We ran HISS on cubic W2NbTa(110) (space group Fm-3m, No. 225) (9.1 Å film) (remark: doubtful: it includes the strain energy of another functional's geometry) and found that its surface energy σ is 3.3 J m-2.
When In(Ge) in hexagonal Sc4GeN3 (space group P6_3/mmc, No. 194) (1 in 6) is calculated with r2SCAN+SOC, the average DOS within approximately ±0.4 eV of the Fermi level is 0.185 states/eV per atom.
When Pb substituting for W in 2H-WS2 (space group P63/mmc) (1 in 8) is calculated with MACE-MPA-0 (machine-learned potential) (remark: doubtful: it includes the strain energy of another functional's geometry), the energy of substitution is 5.7 eV.
When monoclinic MnHfO4 (space group P2/c, No. 13) is calculated with HSE (remark: not the ground state), the smallest interatomic separation is 1.836 Å.
We ran SevenNet-0 (machine-learned potential) on tetragonal Sn3La6O2 (space group I4/mmm, No. 139) and found that its formation energy is -1.6 eV per atom.
We ran r²SCAN on C(Si)^0 (next to 1 C) in monoclinic SnSi4C2Ge3 (space group Cm, No. 8) (30-atom cell, from the pure elements) and found that its formation energy E_f is 2.0 eV.
When monoclinic indium tantalate is calculated with DSH, the theoretical VBM–CBM gap is 6.2 eV.
When P(S) in trigonal Sn2TeS6 (space group P-31m, No. 162) (1 in 18) is calculated with HSE06+D3(BJ), the theoretical widest band gap in the vicinity of the Fermi level is 1.128 eV and the theoretical energy gap between occupied and unoccupied states is 0.000 eV.
When the (010) surface of Ni2GaP (space group P21/c) (8.4 Å film) is calculated with HSE, the theoretical VBM–CBM gap is 0.0 eV.
We ran r²SCAN on Ag(Ti) in ilmenite-type zinc metatitanate (space group R-3, No. 148) (1 in 8) and found that its total spin moment ms of the cell is 1 μ_B and its largest on-site spin moment is 0.373 μ_B.
When Au(La)^0 (next to 7 Pt) in orthorhombic AuPt3La4 (space group Pmm2, No. 25) (32-atom cell) is calculated with HSE, the average DOS within approximately ±0.4 eV of the Fermi level is 0.603 states/eV per atom.
When hexagonal Pt2IrY3Mg3 (space group P-62m, No. 189) is calculated with GGA-PBEsol, the mean atomic volume is 21 Å³/atom.
We ran r²SCAN on orthorhombic CaSr5(010) (space group Pmmn, No. 59) (18.7 Å film) and found that its mean NN distance is 4.109 Å, its extent of the slab's atomic coordinates along the surface normal is 16.61 Å and its smallest interatomic separation is 4.064 Å.
We ran HSE on cubic AlNi2Sc (space group Fm-3m, No. 225) and found that its theoretical VBM–CBM gap is 0.0 eV.
When Zr(Ca) in rhombohedral RhCa3Sr (space group R-3m, No. 166) (1 in 21) is calculated with r2SCAN+D3(BJ)-ATM, the average DOS within approximately ±0.4 eV of the Fermi level is 0.722 states/eV per atom.
We ran mBEEF on Cd(Ga) (site 4 of 6) in monoclinic Ga6N3P2As (space group Pm, No. 6) (1 in 12) and found that its average DOS within approximately ±0.4 eV of the Fermi level is 0.079 states/eV per atom.
When Zr(Ca) (6-fold site) in orthorhombic ZnCa3 (space group Cmcm, No. 63) (1 in 18) is calculated with SevenNet-0 (machine-learned potential), the energy of substitution is 1.3 eV.
When Sr(La) (15-fold site) in orthorhombic CuLa3 (space group Pnma, No. 62) (1 in 24) is calculated with r²SCAN, the unit cell dimension a is 7.192 Å, the b-axis lattice constant is 10.48 Å, the c-axis length is 6.740 Å, the average distance from the dopant site to its 2 nearest neighbors is 3.122 Å and the relative change in volume per atom is 0.777 %.
We ran r2SCAN50 on V(Sb)^0 (site 3 of 5) in triclinic Al6Ga4P5Sb5 (space group P1, No. 1) (40-atom cell) (remark: doubtful: the run may have ended in a false, metastable or unconverged electronic or spin state) and found that its theoretical widest band gap in the vicinity of the Fermi level is 0.753 eV, its theoretical energy gap between occupied and unoccupied states is 0.000 eV, its total spin moment ms of the cell is 0.500 μ_B and its largest on-site spin moment is 0.082 μ_B.
When Ba(Ca) in monoclinic Bi6Ca4O13 (space group Pm, No. 6) (1 in 8) is calculated with GW (G0W0@r2SCAN), the theoretical widest band gap in the vicinity of the Fermi level is 3.224 eV and the theoretical energy gap between occupied and unoccupied states is 3.224 eV. In the lab, undoped Bi6Ca4O13 (Amm2) shows a band gap of 2.82 eV (powder, diffuse reflectance).
We ran r²SCAN on Al(As)^0 (site 3 of 5) in monoclinic Al4In4As5Sb3 (space group Cm, No. 8) (32-atom cell) and found that its average outward displacement of the defect's nearest neighbors is 0.017 Å and its largest displacement of a host atom is 0.183 Å.
We ran r²SCAN on tetragonal CuAg2SbSe4(100) (space group I-42m, No. 121) (11.5 Å film) and found that its surface energy σ is 0.5 J m-2.
When tetragonal Cu2NiFe (space group P4mm, No. 99) is calculated with GGA-PBEsol, the net magnetization is 0.8 μB/atom.
We ran r2SCAN+rVV10 on Au(Cu) in tetragonal CuPt6W (space group P4/mmm, No. 123) (1 in 4) and found that its energy of substitution is 0.7 eV.
When CdSbO2Cl (space group P21/m) is calculated with HSE, the theoretical VBM–CBM gap is 3.4 eV.
We ran HSE on hexagonal InPd2Sr(10-10) (space group P6_3/mmc, No. 194) (7.9 Å film) and found that its theoretical VBM–CBM gap is 0.0 eV.
We ran GGA-PBEsol on orthorhombic CdNaRbTeSe (space group Ama2, No. 40) and found that its mean atomic volume is 32 Å³/atom.
When cubic TlDy(110) (space group Pm-3m, No. 221) (8.0 Å film) is calculated with GGA-PBEsol, the workfunction is 3.7 eV.
We ran r²SCAN on hexagonal SnZr4PN2(11-20) (space group P-6m2, No. 187) (6.7 Å film) and found that its average DOS within approximately ±0.2 eV of the Fermi level is 0.536 states/eV per atom.
When Co(Ni) in cubic AuNi4Hf (space group F-43m, No. 216) (1 in 16) is calculated with HSE03, the average DOS within approximately ±0.4 eV of the Fermi level is 0.419 states/eV per atom, the spin polarization P close to the Fermi level is -10.81 %, the total spin moment ms of the cell is 6.936 μ_B and the largest on-site spin moment is 2.027 μ_B.
We ran r²SCAN on monoclinic ReWMo3S9Te (space group Cm, No. 8) (remark: doubtful: it includes the strain energy of another functional's geometry) and found that its formation energy is -0.8 eV per atom.
We ran GGA-PBEsol on W(Ge) in rutile germanium dioxide (space group P4_2/mnm, No. 136) (1 in 16) (remark: doubtful) and found that its energy of substitution is 0.5 eV.